Simulation summary

VMn2Tl [Fm-3m], on the lattice of VMn2Al; DFT-PBE (remark: doubtful); net magnetic moment: 0.44 μB/atom
LiCuInGaO$_{4}$ [P3m1]; SevenNet-0 (machine-learned potential); formation energy: -1.45 eV/atom
BiSbS$_{2}$I$_{2}$ [Pmn2$_{1}$], +1% uniaxial strain parallel to [100]; SevenNet-0+D3(BJ) (machine-learned potential); lowest optical phonon at the zone centre (negative if imaginary): 26.33 cm⁻¹
FeGa [Pm-3m]; DFT-PBEsol; density of states within about 0.2 eV of the Fermi level: 1.158 states/eV per atom; mean Fermi velocity: 2.802 10⁵ m/s; spin polarisation near the Fermi level: -72.93 %; shear modulus (Hill average): 91.30 GPa; Young's modulus (Hill average): 237.8 GPa; elastic constant C11: 266.6 GPa
RbMg$_{4}$ScAs$_{4}$ [P2/m], ε$_{biax}$ = +1% in the (001) plane; DFT-PBEsol; volume: 23.6 Å³/atom
pyrochlore cadmium pyrotantalate, (001) plane strained biaxially by +3%, remaining dimensions unchanged; HSE06@PBE; computed band gap: 3.36 eV; vs measured: unstrained Cd2Ta2O7 (Fd-3m): band gap = 3.35 eV
gamma-silicon nitride; PBE+D4 (remark: doubtful: it includes the strain energy of another functional's geometry); formation energy: -1.15 eV/atom; vs measured: formation enthalpy = -776 kJ/mol, or -1.149 eV/atom (powder, oxide melt drop solution calorimetry)
BaSrCd$_{4}$As$_{4}$ [P-3m1], under 1 GPa pressure; PBE0@PBE; computed band gap: 1.47 eV
GeTiO$_{4}$ [P-4m2]; DFT-PBEsol; lattice constant a: 3.298 Å; lattice constant c: 5.353 Å; density: 5.261 g/cm³; mean distance to the nearest neighbour: 1.853 Å
In$_{2}$B$_{3}$Sb$_{5}$ [R3m]; DFT-PBE; computed band gap: 0.00 eV
V$_{3}$WO$_{8}$ [Cmmm]; optB86b-vdW; density of states within about 0.4 eV of the Fermi level: 0.486 states/eV per atom; spin polarisation near the Fermi level: 73.65 %; largest spin moment on one atom: 1.575 μB
Zr$_{4}$Al$_{3}$C$_{6}$ [P6$_{3}$/mmc], -1.5% uniaxial strain parallel to [0001]; DFT-PBEsol; volume: 12.0 Å³/atom